Simulation summary

C3FBrTe3 [P21/c], at 4 GPa
functional: HSE06+D3
volume: 20 Å³/atom

K2CuAgHf2S6 [Amm2]
functional: DFT (PBEsol)
onset of strong absorption (10 per μm): 2.247 eV
reflectance at 589 nm: 30.25 %
refractive index at 589 nm: 3.406
extinction coefficient at 589 nm: 0.346
refractive index at 193 nm: 2.015
extinction coefficient at 193 nm: 1.725

CsH5P2O8 [P-1], +3% biaxial strain in the (100) plane
functional: PBEsol0
computed band gap: 8.2 eV

BaNiSi [P213]
functional: r2SCAN meta-GGA
density of states within about 0.4 eV of the Fermi level: 0.366 states/eV per atom

Cd2HgSe3 [P3m1], on the lattice of Cd2HgS3
functional: Stillinger-Weber (force field)
elastic constant C44: 26.11 GPa
Poisson's ratio (Hill average): 0.323
longitudinal speed of sound in a polycrystal: 3.876 km/s
transverse speed of sound in a polycrystal: 1.982 km/s
elastic Debye temperature: 226.2 K

NaLiMnS2 [Cm]
functional: r2SCAN meta-GGA
formation energy: -1.4 eV/atom

NiPtSn8 [C222]
functional: HSE06 hybrid DFT
remark: doubtful: it includes the strain energy of another functional's geometry
formation energy: -0.2 eV/atom

Cd4ZnO5 [R3m], at 8 GPa
functional: HSE06 hybrid DFT
remark: doubtful: the result may have an error that comes from the set-up or the analysis
onset of strong absorption (10 per μm): 1.589 eV

Cs2PbZn2S4 [C2/m]
functional: r2SCAN meta-GGA
volume: 28 Å³/atom

hexagonal La2O2S, -2% uniaxial strain along [1-100]
functional: CHGNet 0.3.0 (machine-learned potential)
energy relative to the unstrained cell: 1.533 meV/atom
uniaxial stress, positive in tension: -1.220 GPa

Rh3Au [Cmmm]
functional: DFT (PBEsol)
volume: 14 Å³/atom

InGa3N4 [R3m], +1.5% shear strain between [0001] and [1-100]
functional: r2SCAN meta-GGA
computed band gap: 0.9 eV
measured: In0.25Ga0.75N (alloy, wurtzite, P63mc): band gap 2.71 eV (film, spectroscopic ellipsometry)

YbMn2Pb2 [I4/mmm]
functional: PBEsol+SOC
remark: not the ground state; 4f moments left out
net magnetic moment: 1.0 μB/atom

orthorhombic Sb2Se3
functional: r²SCAN+D3(BJ)
mean electron effective mass: 0.37 m_e
measured: electron mass 2.2 m_e

MoFeIrGe [F-43m]
functional: rev-vdW-DF2
remark: not the ground state
density of states within about 0.2 eV of the Fermi level: 1.148 states/eV per atom
mean Fermi velocity: 2.081 10⁵ m/s
spin polarisation near the Fermi level: -16.93 %
largest spin moment on one atom: 2.192 μB

Ba5As3 [P63/mcm]
functional: DFT-LDA
computed band gap: 0.0 eV